DFT results

V4AuAlGe2 [P-6m2]
functional: r²SCAN
average DOS within approximately ±0.2 eV of the Fermi level: 0.975 states/eV per atom

Nb2WCo4Cu [Pmmm]
functional: TM
average DOS within approximately ±0.2 eV of the Fermi level: 0.847 states/eV per atom

FeNi6Sb [P4/mmm]
functional: DFT-LDA
average DOS within approximately ±0.2 eV of the Fermi level: 0.757 states/eV per atom
spin polarisation in the vicinity of the Fermi level: -46.13 %
maximum atom-resolved spin moment: 2.821 μB

CaLaIrZn [Amm2], -1.5% strain applied along the [001] axis
functional: HSEsol+SOC
average DOS within approximately ±0.2 eV of the Fermi level: 0.521 states/eV per atom
average v_F: 4.063 10⁵ m/s
ΔE vs. the undeformed cell: 1.071 meV/atom
σ (uniaxial, tension positive): -0.924 GPa

Y₃Pd₂Mg₄ [C2/m], constrained to the Y₃Pd₂Zn₄ lattice
functional: GGA-PBEsol
average DOS within approximately ±0.2 eV of the Fermi level: 0.693 states/eV per atom

TiScBr6 [R-3]
functional: MVS
average DOS within approximately ±0.2 eV of the Fermi level: 0.624 states/eV per atom
spin polarisation in the vicinity of the Fermi level: 100 %
maximum atom-resolved spin moment: 0.900 μB

V₆Cu₃Ag [Amm2], +2% (100) biaxial strain, out-of-plane dimension fixed
functional: r²SCAN
average DOS within approximately ±0.2 eV of the Fermi level: 0.800 states/eV per atom
ΔE vs. the undeformed cell: 12.10 meV/atom
direction-averaged in-plane stress σ_ip (positive for tension): 7.188 GPa

TiCoGe [P-62m], at 5 GPa
functional: MS2
average DOS within approximately ±0.2 eV of the Fermi level: 0.486 states/eV per atom
spin polarisation in the vicinity of the Fermi level: 8.89 %
maximum atom-resolved spin moment: 0.865 μB

Ni₃Cu₃Ga₂ [Pmmm]
functional: r²SCAN+rVV10
average DOS within approximately ±0.2 eV of the Fermi level: 0.325 states/eV per atom

Co₃NiCu₂ [Amm2]
functional: GGA-PBEsol
average DOS within approximately ±0.2 eV of the Fermi level: 1.151 states/eV per atom
spin polarisation in the vicinity of the Fermi level: -70.19 %
maximum atom-resolved spin moment: 1.697 μB

Pu₄As₃P [Pm-3m], biaxial ε_∥ = +0.5%, (001) plane
functional: MGGAC
average DOS within approximately ±0.2 eV of the Fermi level: 0.617 states/eV per atom
spin polarisation in the vicinity of the Fermi level: 77.54 %
maximum atom-resolved spin moment: 4.903 μB

CaYAu₂Sn₂ [P-3m1]
functional: AM05
average DOS within approximately ±0.2 eV of the Fermi level: 0.480 states/eV per atom

TiPdGe [P-6m2]
functional: GGA-PBEsol
average DOS within approximately ±0.2 eV of the Fermi level: 0.552 states/eV per atom
average v_F: 3.490 10⁵ m/s
energy relative to the Pnma phase: 73.28 meV/atom

KCaTi2O6 [P4/mmm]
functional: DFT-LDA
average DOS within approximately ±0.2 eV of the Fermi level: 0.440 states/eV per atom

WC-type WN, +4.5% axial strain along [0001] at fixed cross-section
functional: r²SCAN-L
average DOS within approximately ±0.2 eV of the Fermi level: 0.588 states/eV per atom
average v_F: 6.468 10⁵ m/s
ΔE vs. the undeformed cell: 38.99 meV/atom
σ (uniaxial, tension positive): 27.09 GPa

Co2B [I4/mcm], -0.5% uniaxial strain along [110]
functional: HSE12s
remark: doubtful: it relaxed to a cell whose proportions differ from the given one's by over 8%
average DOS within approximately ±0.2 eV of the Fermi level: 0.285 states/eV per atom
spin polarisation in the vicinity of the Fermi level: -52.43 %
maximum atom-resolved spin moment: 2.356 μB
ΔE vs. the undeformed cell: 68.69 meV/atom
σ (uniaxial, tension positive): 2.016 GPa
expt.: unstrained Co2B (tetragonal CuAl2-type, I4/mcm): ordered moment 0.8 μB (for Co)

MnAu₆Ag₂ [C2/m], +2.4% (100) biaxial strain, out-of-plane dimension fixed
functional: DFT-LDA
average DOS within approximately ±0.2 eV of the Fermi level: 0.323 states/eV per atom
spin polarisation in the vicinity of the Fermi level: -6.29 %
maximum atom-resolved spin moment: 4.192 μB

ZrMoN₂ [R-3m]
functional: DFT-LDA
average DOS within approximately ±0.2 eV of the Fermi level: 0.534 states/eV per atom
average v_F: 4.861 10⁵ m/s

rock-salt HgSe [Fm-3m], at 4.5 GPa
functional: r²SCAN
average DOS within approximately ±0.2 eV of the Fermi level: 0.471 states/eV per atom
average v_F: 6.638 10⁵ m/s

Fe2CrCSn [P4/mmm], -1% biaxial strain in the (001) plane
functional: GGA-PBEsol
average DOS within approximately ±0.2 eV of the Fermi level: 0.930 states/eV per atom
spin polarisation in the vicinity of the Fermi level: -15.17 %
maximum atom-resolved spin moment: 1.226 μB
orbital magnetic moment of the most magnetic element: 0.011 μB
ΔE vs. the undeformed cell: 2.919 meV/atom
direction-averaged in-plane stress σ_ip (positive for tension): -4.359 GPa

Cu₃SbS₄ [P-43m]
functional: GGA-PBEsol
average DOS within approximately ±0.2 eV of the Fermi level: 0.470 states/eV per atom

PtTe [P63/mmc]
functional: GGA-PBEsol
average DOS within approximately ±0.2 eV of the Fermi level: 0.537 states/eV per atom
average v_F: 6.741 10⁵ m/s

Nb₂Ni [Fmmm], constrained to the Nb₂Pd lattice
functional: HSE
average DOS within approximately ±0.2 eV of the Fermi level: 0.681 states/eV per atom
average v_F: 5.358 10⁵ m/s

HfIrFeB2 [I-4m2]
functional: MVS
average DOS within approximately ±0.2 eV of the Fermi level: 0.591 states/eV per atom

YGaGe [P6₃/mmc]
functional: GGA-PBEsol
average DOS within approximately ±0.2 eV of the Fermi level: 0.284 states/eV per atom
arithmetic mean of the Voigt and Reuss shear moduli: 35.49 GPa
Young's modulus (Voigt–Reuss–Hill average): 92.74 GPa
elastic stiffness constant C11: 130.1 GPa
elastic stiffness constant C12: 94.96 GPa
elastic stiffness constant C13: 40.46 GPa

TaNi₂Si₂ [I4/mmm]
functional: GGA-PBEsol
average DOS within approximately ±0.2 eV of the Fermi level: 0.489 states/eV per atom
arithmetic mean of the Voigt and Reuss shear moduli: 83.75 GPa
Young's modulus (Voigt–Reuss–Hill average): 222.7 GPa
elastic stiffness constant C11: 283.9 GPa
elastic stiffness constant C12: 186.2 GPa
elastic stiffness constant C13: 171.9 GPa

MgPdPtGe2 [I-4m2]
functional: r²SCAN
average DOS within approximately ±0.2 eV of the Fermi level: 0.393 states/eV per atom

Hf₅Mn₄Cu [P4/mmm], -1.2% strain applied along the [110] axis
functional: GGA-PBEsol
average DOS within approximately ±0.2 eV of the Fermi level: 1.062 states/eV per atom
spin polarisation in the vicinity of the Fermi level: -34.70 %
maximum atom-resolved spin moment: 0.894 μB
ΔE vs. the undeformed cell: 0.894 meV/atom
σ (uniaxial, tension positive): -1.585 GPa

Ag₃Pd₅ [C2/m], C2/m configuration, 54% heteroatomic pairs
functional: GGA-PBEsol
remark: doubtful: the average over energy may be far from the value at the Fermi level itself, and can even change the other way
average DOS within approximately ±0.2 eV of the Fermi level: 0.918 states/eV per atom

VSCl [C2/m]
functional: r²SCAN-L
remark: doubtful: the average over energy may be far from the value at the Fermi level itself, and can even change the other way
average DOS within approximately ±0.2 eV of the Fermi level: 0.618 states/eV per atom

YNiCuZn [R3m], +1% uniaxial strain along [11-20]
functional: GGA-PBEsol
average DOS within approximately ±0.2 eV of the Fermi level: 0.559 states/eV per atom
average v_F: 5.161 10⁵ m/s
ΔE vs. the undeformed cell: 0.618 meV/atom
σ (uniaxial, tension positive): 1.200 GPa

V₂S₃Se [P3m1], constrained to the Cr₂S₃Se lattice
functional: r²SCAN+D3(BJ)
average DOS within approximately ±0.2 eV of the Fermi level: 0.178 states/eV per atom
spin polarisation in the vicinity of the Fermi level: -38.49 %
maximum atom-resolved spin moment: 0.930 μB